K3Cl2Br (I4/mmm) by DFT (PBEsol) → calculated E_g^dir 4.682 eV
Sr2SnZrO6 (strontium tin zirconium oxide) (P4/mmm) by DFT (PBEsol) → calculated E_g^dir 3.816 eV
RbLaSn2O6 (rubidium lanthanum tin oxide) (P4/mmm) by PBEsol+D3 → calculated E_g^dir 1.849 eV
SnPbSi14 (tin lead silicide) (P-42m), lattice parameters set to SnGeSi14 values by PBE0 → calculated E_g^dir 1.043 eV
Ge9Si7 (P3m1), +1.5% biaxial strain in the (10-10) plane by HSE03 → calculated E_g^dir 0.731 eV
cotunnite-type SrH2, -3.6% biaxial strain parallel to (001), zero out-of-plane strain by HSE06@PBE → calculated E_g^dir 4.981 eV
Sn2GeSi7 (Cm) by WC → calculated E_g^dir 0.450 eV
Hf3SnS8 (hafnium tin sulfide), 2D slab by HSE06 hybrid DFT → calculated E_g^dir 0.966 eV
SnGeSc4Te8 (C222), +1% biaxial strain in the (001) plane by DFT (PBE) → calculated E_g^dir 0.283 eV
corundum-type In2O3 by DFT (PBE) → calculated E_g^dir 1.247 eV [experimental value: In2O3 (bixbyite, Ia-3): band gap = 2.9 eV (direct)]
HfZrO4 (Pc), +2% biaxial strain in the (010) plane, other dimensions held by DFT (PBEsol) → calculated E_g^dir 4.051 eV
Al2BiSe4 (aluminum bismuth selenide) (P4/nnc) by HSEsol → calculated E_g^dir 3.007 eV
AlBN2 (C2/m) by r2SCAN+rVV10 → calculated E_g^dir 3.447 eV
SnSi3C4 (P-43m), [111] axis strained by +1.6%, remaining dimensions unchanged by GW (G₀W₀@PBE) → calculated E_g^dir 2.412 eV
InGaPAs (Cm), uniaxial strain ∥ [010]: -0.75% by DFT (PBEsol) → calculated E_g^dir 0.314 eV
GaAl2As3 (P3m1), -2.4% biaxial strain in the (0001) plane by HSE06 hybrid DFT → calculated E_g^dir 2.193 eV
Al4P2BiSb (Pmm2), +1.2% uniaxial strain along [010] by PBE0 → calculated E_g^dir 1.504 eV
BiSbSe3, 2D slab by r2SCAN+D3(BJ) → calculated E_g^dir 1.268 eV
HgCd3Zn3Se7 (R3m) by DFT (PBEsol) (remark: doubtful: the gap is so narrow that the bands may be crossed or inverted) → calculated E_g^dir 0.100 eV
Zn4GeSiO8 (I-4), uniaxial strain ∥ [110]: +2% by HSE03 → calculated E_g^dir 3.886 eV
ZnCdSeTe (P3m1) by PBE0@PBE → calculated E_g^dir 1.642 eV
La2O3 (lanthanum oxide) (P-3m1), lattice parameters set to Gd2O3 values by DFT (PBE) → calculated E_g^dir 3.902 eV [experimental value: La2O3 (C-form, Ia-3): optical gap = 5.6 eV (film, onset of strong absorption, UV absorption edge)]
Ba2SrTi3O9 (barium strontium titanium oxide) (Cmmm), +3% biaxial strain parallel to (001), zero out-of-plane strain by DFT (PBEsol) → calculated E_g^dir 1.837 eV
CuScNF (P3m1) by HSEsol → calculated E_g^dir 3.179 eV
TiO2(B), ε_biax = -1.6% in the (001) plane by GFN1-xTB (tight binding) → calculated E_g^dir 2.137 eV [experimental value: unstrained TiO2 (anatase, I41/amd): smallest direct gap = 3.5 eV]
zinc-blende GaSb by B3LYP → calculated E_g^dir 0.891 eV [experimental value: band gap = 0.81 eV (zincblende, 4 K)]
ScSb3Se4Te2 (R3m), [0001] axis strained by +2%, remaining dimensions unchanged by DFT-LDA → calculated E_g^dir 0.275 eV
CuPt-ordered InAlP2 (R3m) by GW (G₀W₀@PBE) → calculated E_g^dir 2.376 eV [experimental value: Al0.5In0.5P (alloy, F-43m): smallest direct gap = 2.61 eV (film, 6e+17 carriers per cm³, p-type cladding layer in laser structure, photoreflectance)]
rock-salt MgSe (Fm-3m), +2.4% biaxial strain parallel to (111), zero out-of-plane strain by HSE06@PBE → calculated E_g^dir 3.110 eV [experimental value: unstrained MgSe (zinc blende, F-43m): band gap = 4.05 eV (300 K)]
SrSi2 (Pnma) by HSE06@PBE → calculated E_g^dir 1.309 eV [experimental value: SrSi2 (P4132): smallest direct gap = 0.04 eV (polycrystal, interband onset in infrared optical conductivity)]
Mg5Se2Te3 (I-4m2) by PBE0 → calculated E_g^dir 3.568 eV
Ga2AlAs3 (Imm2), +1.5% biaxial strain in the (001) plane, other dimensions held by HSE06@PBE → calculated E_g^dir 1.390 eV